Compound	Space group	Case	experiment	Theory	Theoretical bandgap energy [eV]
Be3N2	P63/mmc	-	Be3N2 (Ia-3): band gap 3.8 eV (film, ellipsometry)	TASK	4.7
Ba$_{3}$SrO$_{3}$	R3m, No. 160	-	-	GW (G0W0@PBE)	0.5
VPd$_{2}$Pt	P4/mmm, No. 123	-	-	PBEsol+DMFT	0.0
wurtzite InN	-	-	band gap 0.7 eV (wurtzite, 298 K, approximate)	revM06	2.2
Ta$_{5}$Sn	Cmmm, No. 65	-	-	r2SCAN+D3(BJ)	0.0
Si$_{3}$Ge$_{2}$Sn	Imm2, No. 44	-	-	HISS	1.0
R-phase BiFeO$_{3}$	-	-1.5% uniaxial deformation along [0001], cell otherwise fixed	-	PBEsol+SOC	0.8
InTe	Fm-3m	+4.5% shear strain between [001] and [110]	unstrained InTe (tetragonal TlSe-type, I4/mcm): band gap 0.4 eV (77 K, scanning tunnelling spectroscopy)	MS1	0.0
WRuCu$_{2}$	I$\bar{4}$m2, No. 119	-	-	HSE06	0.0
LuSeO$_{3}$F	P2$_{1}$/m, No. 11	-	-	HISS	6.2
Cu$_{2}$SnCl$_{6}$	R3, No. 146	+3% biaxial (0001) strain at constant perpendicular cell length	-	rVV10	0.3
Ca$_{4}$Sc$_{6}$O$_{13}$	I$\bar{4}$3m, No. 217	-	-	HSE06	5.2